Task: estimate the r2SCAN+D3(BJ)-ATM result for the (10-10) Sn<sub>2</sub>In<sub>3</sub>PtY<sub>3</sub> surface (P-62m) (slab thickness = 13.0 Å).
Answer: work function φ 3.54 eV

Q: What does r2SCAN give for the (110) surface of V3Al (P4/mmm) (6.5 Å film)?
A: The DOS within ~0.2 eV of E<sub>F</sub> is 1.128 states/eV per atom.

Q: What does PET-OMat-S (machine-learned potential) give for Zr4AsN2S (P-6m2)?
A: The formation energy per atom is -1.54 eV atom⁻¹.

Q: What does HSE06 give for Rh<sub>5</sub>W (Amm2)?
A: The theoretical energy band gap is 0.00 eV.

Task: estimate the optB86b-vdW result for a neutral Pd-on-In antisite defect (Pd<sub>In</sub>) (8-fold site) in In<sub>3</sub>Pd<sub>4</sub>Mg (I4/mmm) (32-atom supercell, elemental reference states) (remark: doubtful: it includes the strain energy of another functional's geometry).
Answer: ΔE<sub>f</sub> 0.63 eV

Task: estimate the r2SCAN result for a film with its surfaces parallel to the (010) planes of CdPt<sub>2</sub>Ca<sub>2</sub> (approximately 9 Å thick, with Au on the outermost Pt sites) (remark: doubtful).
Answer: DOS within ~0.2 eV of E<sub>F</sub> 0.449 states/eV per atom

Q: What does optB88-vdW give for the (10-10) Rh<sub>2</sub>V<sub>3</sub>Ta<sub>3</sub> surface (R32) (slab thickness = 10.0 Å)?
A: The DOS within ~0.2 eV of E<sub>F</sub> is 1.188 states/eV per atom.

Q: What does LDA give for SnW<sub>2</sub>S<sub>4</sub>Se<sub>2</sub> (Cm) (remark: doubtful)?
A: The hole effective mass (harmonic mean over directions) is 0.776 mₑ.

Q: What does evGW@r2SCAN give for a substitutional Be impurity at the Fe site (Be<sub>Fe</sub>) in FeLa<sub>2</sub>LiO<sub>6</sub> (R-3) (on 1 of 4 sublattice sites) (remark: not the ground state)?
A: The theoretical largest energy gap near the Fermi level is 2.319 eV and the theoretical HOMO-LUMO energy gap ΔE<sub>HL</sub> is 2.319 eV.

Task: estimate the HSE06 result for a substitutional Sn impurity at the In site (Sn<sub>In</sub>) (site 2 of 3) in GaIn<sub>3</sub>Cu<sub>2</sub> (P-4m2) (on 1 of 12 sublattice sites).
Answer: DOS within ~0.4 eV of E<sub>F</sub> 0.278 states/eV per atom

Q: What does r2SCAN give for the (100) tantalum diarsenide surface (I4/mmm) (slab thickness = 10.2 Å)?
A: The DOS within ~0.2 eV of E<sub>F</sub> is 0.684 states/eV per atom.

Q: What does HSE06 give for a neutral Cu-site vacancy (V<sub>Cu</sub>) in Al<sub>4</sub>CuNi<sub>3</sub> (Im-3m) (32-atom supercell, elemental reference states) (remark: doubtful: it includes the strain energy of another functional's geometry)?
A: The ΔE<sub>f</sub> is 0.35 eV.

Task: estimate the PBEsol result for a neutral interstitial C atom (C<sub>i</sub>) in Al<sub>2</sub>CoRu (Pmm2) (24-atom supercell, elemental reference states).
Answer: ΔE<sub>f</sub> 1.81 eV

Task: estimate the B1WC result for tetragonal InTe (I4/mcm) (remark: doubtful).
Answer: theoretical largest energy gap near the Fermi level 0.630 eV and theoretical HOMO-LUMO energy gap ΔE<sub>HL</sub> 0.630 eV
As measured, InTe (I4/mcm) has a band gap of 0.4 eV (tetragonal TlSe-type, 77 K, scanning tunnelling spectroscopy).

Q: What does PBEsol give for an Er dopant on an Ir site in rutile IrO₂ (1 of 8 replaced)?
A: The lattice parameter a is 4.542 Å, the c is 3.176 Å, the doped-site bond distance d<sub>avg</sub>, averaged over the 6 nearest neighbours is 2.124 Å and the volumetric strain based on volume per atom is 3.892 %.

Task: estimate the LDA result for a substitutional Br impurity at the Se site (Br<sub>Se</sub>) (site 3 of 4) in wurtz-kesterite ZnLi<sub>2</sub>GeSe<sub>4</sub> (on 1 of 16 sublattice sites).
Answer: net μ<sub>spin</sub> per cell 0.999 Bohr magnetons and largest on-site spin moment 0.148 Bohr magnetons